First-principles data

## ScCuOTe (Pmm2)
r²SCAN results
calculated energy band gap: 0.00 eV

## MoSSe (P3̄m1), +1.5% strain applied along the [0001] axis
GW (G0W0 from LDA) results
remark: doubtful
calculated energy band gap: 1.18 eV
observed: MoSSe (P3m1): optical gap 1.78 eV (film, 1 layer, 0 K, photoluminescence of the neutral exciton)

## HfPtSi₄ (Amm2), constrained to the TiPtSi₄ lattice
r²SCAN results
calculated energy band gap: 0.00 eV

## ScIn2GaO6 (R3), +2% biaxial strain in the (0001) plane, other dimensions held
DFT-LDA results
calculated energy band gap: 1.78 eV